DFT results

Task: estimate the r2SCAN result for Na3PSe3S in R3c.
Answer: calculated VBM–CBM gap 1.71 eV

Task: estimate the r2SCAN result for La7NiPt4 in Cm.
Answer: calculated VBM–CBM gap 0.00 eV

Q: What does HSE06 give for cesium radium americium oxide (Cs2RaAm2O7) in I4/mmm?
A: The calculated VBM–CBM gap is 2.77 eV.

Task: estimate the HSE06 result for BaSrIr2N2 in P-4m2.
Answer: calculated VBM–CBM gap 0.00 eV

When Sr2ScO3F (K2MgF4-type layered perovskite, I4/mmm) is measured, the band gap is 5.38 eV (powder, diffuse reflectance spectroscopy).
Q: What does HSE06 give for Sr2ScO3F in P4/nmm?
A: The calculated VBM–CBM gap is 5.22 eV.

Q: What does HSE06 give for Ba5(AsO4)3S in P21/m?
A: The calculated VBM–CBM gap is 1.45 eV.

Task: estimate the HSE06 result for CsBaRhH6 in F-43m.
Answer: calculated VBM–CBM gap 4.02 eV

Q: What does HSE06 give for Cu3AsTe4 in I-42m?
A: The calculated VBM–CBM gap is 0.00 eV.

Task: estimate the HSE06 result for Sr7Zr(BO3)6 in R-3.
Answer: calculated VBM–CBM gap 5.86 eV

Q: What does HSE06 give for Sr3ZnSb2O9 in P-3m1?
A: The calculated VBM–CBM gap is 2.51 eV.

Task: estimate the HSE06 result for LiHgSBr in Pmma.
Answer: calculated VBM–CBM gap 3.78 eV

Task: estimate the r2SCAN result for the Sc-Hf-Zr compound Sc2Hf5Zr4 in C2/m.
Answer: calculated VBM–CBM gap 0.00 eV

Task: estimate the HSE06 result for thallium praseodymium dysprosium telluride (Tl3Pr2DyTe6) in C2/m (remark: 4f levels left out).
Answer: calculated VBM–CBM gap 0.94 eV

Task: estimate the HSE06 result for Mg2Sn2AsP3 in C2.
Answer: calculated VBM–CBM gap 1.92 eV

Q: What does HSE06 give for gadolinium vanadium oxide (GdVO4) in P4/nbm?
A: The calculated VBM–CBM gap is 3.82 eV.

In experiments on ZnMoO4 (P2/c), the band gap is 3.17 eV (powder, diffuse reflectance).
Task: estimate the HSE06 result for ZnMoO4 in C2/m.
Answer: calculated VBM–CBM gap 4.93 eV